Simulation summary

compound & symmetry & system & observed & method & result \\
\hline
monoclinic GeAs & - & isolated sheet, 2 layers & bulk GeAs (monoclinic layered, C2/m): band gap 0.8 eV (single crystal, 77 K, scanning tunnelling spectroscopy) & HSE06@PBE & calculated Eg^dir 1.610 eV \\
NiCoIrSi6 & Imm2, No. 44 & - & - & MACE-MPA-0 (machine-learned potential) & ΔEf -0.46 eV per atom \\